Calculated properties

Measurements on Nd2Te3 (Pnma) find a volume of 31.72 Å³/atom (153 K, diffraction). With RPBE, we obtain for Nd2Te3 in Pnma a mean atomic volume of 34.1 Å³/atom.
Calculations on Y-211 (Y211) with RPBE (remark: of the electrons alone, at long wavelengths) yield a real part of the refractive index of 2.45 and a birefringence magnitude of 0.434.